Mg5Ag4 in P63/mcm was studied in r2SCAN meta-GGA, where its mean atomic volume equals 18.7 Å³ per atom.
ScCo2Al in Pmma was studied in r2SCAN meta-GGA, where its mean atomic volume equals 15.0 Å³ per atom.
Cu2CrTe4 in P-42m, tetragonal was studied in r2SCAN+rVV10, where its mean atomic volume equals 26.4 Å³ per atom.
NaTcO(PO4) in C2/c, monoclinic was studied in r2SCAN meta-GGA, where its mean atomic volume equals 11.5 Å³ per atom.
Within r2SCAN meta-GGA, BaSn(AsO4)2 in P-3 is found to have a mean atomic volume of 14.7 Å³ per atom.
Within r2SCAN+U, CoPtF6 in R-3 is found to have a mean atomic volume of 12.3 Å³ per atom. As measured, CoPtF6 (R-3) has a volume of 12.46 Å³/atom (diffraction).
Within r2SCAN meta-GGA, Hf5Sb3 in Pnma is found to have a mean atomic volume of 21.9 Å³ per atom.
Within r2SCAN meta-GGA, Ba3Rh2Ga4 in C2/m is found to have a mean atomic volume of 26.3 Å³ per atom.
K2ScGaBr6 in R-3, rhombohedral was studied in r2SCAN+rVV10, where its mean atomic volume equals 32.6 Å³ per atom.
Within r2SCAN meta-GGA, La3RuPd in P-1 is found to have a mean atomic volume of 28.6 Å³ per atom.
CaZn2Ti8O19 in P1 was studied in r2SCAN meta-GGA, where its mean atomic volume equals 10.9 Å³ per atom.
TiV6W in Amm2, orthorhombic was studied in r2SCAN meta-GGA, where its mean atomic volume equals 14.3 Å³ per atom.
Ni6Zn2C in Fm-3m, cubic was studied in r2SCAN meta-GGA, where its mean atomic volume equals 10.5 Å³ per atom.
Within r2SCAN meta-GGA, La3Pt2Ge3 in Cmcm, orthorhombic is found to have a mean atomic volume of 24.0 Å³ per atom.
Rb2AgPu3O12 in R-3m, rhombohedral was studied in r2SCAN+U, where its mean atomic volume equals 17.3 Å³ per atom.
Within r2SCAN+rVV10, Tl2CaCl3F in Immm is found to have a mean atomic volume of 27.1 Å³ per atom.
MoMnGaC in P-6m2, hexagonal was studied in r2SCAN meta-GGA, where its mean atomic volume equals 12.3 Å³ per atom.
Within r2SCAN meta-GGA, Ca4RhSn8 in Pmm2, orthorhombic is found to have a mean atomic volume of 26.7 Å³ per atom.
Li2Cr(PO4)2 in Cc was studied in r2SCAN+U, where its mean atomic volume equals 12.0 Å³ per atom.
Ba5CaMg3 in P63/mcm was studied in r2SCAN meta-GGA, where its mean atomic volume equals 46.6 Å³ per atom.
Rb2Ba2US6 in C2/m, monoclinic was studied in r2SCAN+rVV10, where its mean atomic volume equals 33.8 Å³ per atom.
K5CrCl8 in Cmmm, orthorhombic was studied in r2SCAN+U+rVV10, where its mean atomic volume equals 32.6 Å³ per atom.
Ni7AsP2 in I4/mmm was studied in r2SCAN meta-GGA, where its mean atomic volume equals 11.5 Å³ per atom.
Sr3AgF7 in Cmcm was studied in r2SCAN meta-GGA, where its mean atomic volume equals 16.7 Å³ per atom.